Q: What does r2SCAN+rVV10 give for the potassium calcium uranium sulfide K3Ca2US6 [C2/m]?
A: The mean atomic volume is 25.9 A^3/atom.

Q: What does DFT-r2SCAN give for Y2Pt4GaAl intermetallic [P-3m1]?
A: The mean atomic volume is 18.6 A^3/atom.

Task: estimate the r2SCAN+rVV10 result for C14H6AgN7O3 [Cm].
Answer: mean atomic volume 11.7 A^3/atom
As measured, it has a volume of 12.34 Å³/atom (160 K, diffraction).

Q: What does r2SCAN+rVV10 give for the cesium scandium protactinium telluride Cs2Sc2PaTe6 [C2/m]?
A: The mean atomic volume is 39.5 A^3/atom.

Q: What does DFT-r2SCAN give for the iron cobalt phosphide FeCo3P4 [Pm]?
A: The mean atomic volume is 11.2 A^3/atom.

Q: What does DFT-r2SCAN give for Sr2MnPt3Ge4 [P-4m2]?
A: The mean atomic volume is 19.8 A^3/atom.

Q: What does r2SCAN+rVV10 give for the barium cerium copper sulfide BaCeCuS3 [Cmcm]?
A: The mean atomic volume is 24.3 A^3/atom.

Q: What does r2SCAN+rVV10 give for K2Ac2NpS6 [C2/m]?
A: The mean atomic volume is 31.7 A^3/atom.

Task: estimate the DFT-r2SCAN result for NiCuZnAl [F-43m].
Answer: mean atomic volume 12.1 A^3/atom

Task: estimate the r2SCAN+rVV10 result for the yttrium indium telluride YInTe2 [Amm2].
Answer: mean atomic volume 28.5 A^3/atom

Q: What does DFT-r2SCAN give for Sr2Pt3AgAl4 [P-4m2]?
A: The mean atomic volume is 20.2 A^3/atom.

Q: What does DFT-r2SCAN give for Ca2La6CoRu intermetallic [Fm-3m]?
A: The mean atomic volume is 35.3 A^3/atom.